Experiment gives In2O3 (Ia-3) a = 10.1 Å (cubic, 300 K). At the BEEF-vdW level, bixbyite In2O3 shows a lattice constant a of 10.322 Å.

Experiment gives AgF (Fm-3m) a = 4.92 Å (cF8). According to LAK, rock-salt AgF in Fm-3m has a lattice constant a of 4.995 Å.

According to HSE06, langbeinite Tl2Cd2(SO4)3 has an energy of formation of -1.4 eV/atom.

At the rev-vdW-DF2 level, spinel Ge3N4 shows an elastic constant C33 of 358 GPa, an elastic constant C44 of 218 GPa and an elastic constant C66 of 218 GPa.

At the PBE+D3 level, FeGe(OH)6 in P1 (remark: D3 may have made this false) shows an isotropic shear modulus of 51.1 GPa, an isotropic Young's modulus of 128 GPa and an isotropic Poisson's ratio of 0.250.

According to HSE06, cryolite (Na3AlF6) has a theoretical least direct gap of 9.23 eV.

According to HSEsol, Ca3Ga3TaSi2O14 in P321 has an energy of formation of -2.8 eV/atom.

In the lab, Ba4Ga4SnSe12 (P-421c) shows a band gap of 2.16 eV (tetragonal). According to r2SCANh, Ba4Ga4SnSe12 in P-421c (after r2SCAN+rVV10 structural relaxation) has a theoretical band gap of 2.5 eV.

As measured, CsPbI3 (Pnma) has a volume of 47.46 Å³/atom (295 K, diffraction). According to r2SCAN+rVV10, black orthorhombic CsPbI3 has a volume of 47 Å³/atom.

Experiment gives TlSbS2 (P-1) a smallest direct gap of 1.69 eV (300 K, reflectivity). At the DD-RSH-CAM with spin-orbit coupling level, weissbergite (TlSbS2) in P-1 (on the r2SCAN+rVV10 structure) shows a theoretical least direct gap of 1.85 eV.

According to optB86b-vdW, K2CuNbS4 in Fddd has an energy of formation of -1.1 eV/atom.

At the revPBE+D3 level, InVO4 in Cmcm shows an energy of formation of -1.9 eV/atom.

According to rVV10, Cu2NiSn in Fm-3m has a net moment of 0.0 μB/atom.

At the AM05 level, AuIn2 in Fm-3m shows an elastic constant C33 of 90.4 GPa, an elastic constant C44 of 24.5 GPa and an elastic constant C66 of 24.5 GPa.

At the rVV10 level, SrFe2As2 in I4/mmm (remark: the same as without the splitting, since it is a metal in rVV10) shows a highest phonon at Γ with LO-TO splitting of 273 cm⁻¹.

In the lab, ThN (Fm-3m) shows a volume of 17.01 Å³/atom (diffraction). At the vdW-DF3-opt2 level, rock-salt ThN shows a volume of 17 Å³/atom.

Experiment gives HoPO4 (I41/amd) a volume of 11.86 Å³/atom (diffraction). According to SCAN, zircon-type HoPO4 has a volume of 12 Å³/atom.

At the revTPSS level, CePt in Cmcm shows a net moment of 0.3 μB/atom.

When CuN3 (I41/a) is measured, the formation enthalpy is 66.7 kcal/mol (298 K, azide). According to revPBE+D3, α-CuN3 has an energy of formation of 0.7 eV/atom.

At the BLYP level, tremolite (Ca2Mg5Si8O22(OH)2) shows a theoretical least direct gap of 4.88 eV.

Experimentally, SnS (Pnma) has a formation enthalpy of -100 kJ/mol (298 K). According to PBE, alpha-SnS in Pnma has an energy of formation of -0.5 eV/atom.

According to AM05, LiGdF4 in I41/a has an isotropic shear modulus of 30.4 GPa, an isotropic Young's modulus of 80.6 GPa, an isotropic Poisson's ratio of 0.323, an elastic constant C11 of 109 GPa, an elastic constant C12 of 49.5 GPa and an elastic constant C13 of 57.5 GPa.

According to GLLB-SC, Fe2BP3O12 in P63/m (at the r2SCAN+U geometry) has a theoretical band gap of 5.6 eV.

According to vdW-DF3-opt2, GdIr2 in Fd-3m has a spin moment of Gd of 6.97 μB.